According to rVV10, In4Te2SeS (space group R3m) has a shear modulus (Hill average) of 13.27 GPa, a Young's modulus (Hill average) of 34.30 GPa, an elastic constant C11 of 55.00 GPa, an elastic constant C12 of 19.32 GPa, an elastic constant C13 of 17.19 GPa and an elastic constant C33 of 36.04 GPa. According to DFT-r2SCAN, Al1 As3 B2 (space group No. 156) has a volume of 16.6 Å³/atom. At the BEEF-vdW level, Mn4 Ru1 Ta1 (space group No. 216) ((111) biaxial strain, ε∥ = +2%, ε⊥ = 0) shows a calculated band gap of 0.00 eV. At the DFT-r2SCAN level, LiZnBO3 (space group P-1) (remark: without LO-TO splitting) shows a highest zone-center phonon of 1288 cm-1. According to DFT-PBEsol, Ag2 Ge1 Mg1 Te4 (space group No. 121) has a volume of 31.1 Å³/atom. According to DFT-HSE06, TiPd2In (space group Fm-3m) has an elastic constant C44 of 68.77 GPa and a Poisson's ratio (Hill average) of 0.391. According to DFT (LDA), S1 Te1 Tl1 Y1 (space group No. 160) has a volume of 28.2 Å³/atom. According to HSE12s, Cu2 Ga1 In1 (space group No. 123) has a density of states within about 0.2 eV of the Fermi level of 0.262 states/eV per atom. At the PET-OMat-S (machine-learned potential) level, Au2 In1 Sb1 (space group No. 166) (uniaxial strain ∥ [11̄00]: +2.4%) (remark: without LO-TO splitting) shows a highest zone-center phonon of 103 cm-1. At the SG4 level, As2 Ba1 Ca1 (space group No. 187) (uniaxial strain ∥ [11̄00]: +2%) shows a volume of 30.6 Å³/atom. According to v2-sregTM, Al1 Ga1 N4 Sc2 (space group No. 156) has an electron effective mass of 0.29 m_e. At the DFT-HSE06 level, Al1 Sb1 Ti1 (space group No. 129) shows a formation energy of -0.31 eV/atom. At the HSE06+BSE level, Ca2 F7 K3 (space group No. 139) shows a binding energy of the lowest direct exciton of 1.748 eV, an energy of the lowest bright exciton of 6.427 eV and a refractive index at 589 nm with excitons of 1.441. According to DFT-HSE06, Ga1 P1 S2 Se2 (space group No. 5) has a calculated band gap of 2.81 eV. According to DFT (LDA), Cd3Hg2Se2Te3 (space group R3m) (remark: doubtful: it includes the strain energy of another functional's geometry) has a formation energy of -0.28 eV/atom. According to PET-MAD-S 1.6 (machine-learned potential), AgIn2BiI6 (space group R3) has a shear modulus (Hill average) of 3.09 GPa, a Young's modulus (Hill average) of 8.76 GPa, an elastic constant C11 of 23.88 GPa, an elastic constant C12 of 18.62 GPa, an elastic constant C13 of 13.66 GPa and an elastic constant C33 of 18.99 GPa. At the SevenNet-0 (machine-learned potential) level, F4 Gd3 O4 Y1 (space group No. 8) shows a bulk modulus of 116 GPa. According to DFT-r2SCAN, Ag1 As1 Mn3 (space group No. 115) has a volume of 21.0 Å³/atom. At the DFT-PBEsol level, magnesium telluride (MgTe) (space group No. 136) (at p = 1.5 GPa) shows a mean electronic relative permittivity of 5.407, a long-wavelength refractive index (mean over directions) of 2.325 and a birefringence (extraordinary less ordinary index) of 0.002. According to DFT (LDA), ZnSiN2 (space group I-42d) has a calculated band gap of 3.26 eV. According to DFT-PBEsol, C6 Ge1 Si3 (space group No. 8) ((100) biaxial strain, ε∥ = +1.5%, ε⊥ = 0) has a lowest optical phonon at the zone centre (negative if imaginary) of 145.3 cm⁻¹. According to rVV10, Mo2 Nb1 Se2 Te4 (space group No. 187) (remark: without LO-TO splitting) has a highest zone-center phonon of 272 cm-1. At the DFT-PBEsol level, C1 Ge1 Si6 (space group No. 160) (uniaxial strain ∥ [11̄00]: +0.8%) shows a density of states within about 0.2 eV of the Fermi level of 0.055 states/eV per atom, an energy relative to the unstrained cell of 0.521 meV/atom and a uniaxial stress, positive in tension of 1.162 GPa. When TiO2 (Pnma) at ambient pressure is measured, the volume is 11.43 Å³/atom (diffraction). According to DFT-r2SCAN, ramsdellite titanium(IV) oxide (space group No. 62) (at p = 5 GPa) has a volume of 10.7 Å³/atom. At the AFQMC level, potassium tellurate(VI) (K₂TeO₄) (space group No. 139) shows a cohesive energy of 3.674 eV/atom. Experimentally, unstrained Au1 Ca3 N1 (Pm-3m) has a volume of 22.42 Å³/atom (diffraction). According to DFT-HSE06, Au1 Ca3 N1 (space group No. 221) (uniaxial strain ∥ [001]: -2.4%) has a volume of 22.3 Å³/atom. At the MACE-MPA-0 (machine-learned potential) level, Ag1 C1 Y2 (space group No. 166) (remark: without LO-TO splitting) shows a highest zone-center phonon of 295 cm-1. At the PET-MAD-S 1.6 (machine-learned potential) level, Ag1 Pd1 Sr2 (space group No. 160) shows a formation energy of -0.38 eV/atom. According to DFT (LDA), S1 Sn1 Te7 Zr3 (space group No. 156) ((0001) biaxial strain, ε∥ = -3.6%, ε⊥ = 0) has a density of states within about 0.4 eV of the Fermi level of 0.417 states/eV per atom. At the AM05 level, Hf8TeSeS2 (space group Imm2) shows a density of states within about 0.4 eV of the Fermi level of 0.447 states/eV per atom. At the DFT-HSE06 level, Cs1 Li1 Te1 (space group No. 187) shows a calculated band gap of 2.86 eV. At the DFT-r2SCAN level, Al4 As1 Ga1 P4 (space group No. 160) shows an electron effective mass of 0.33 m_e.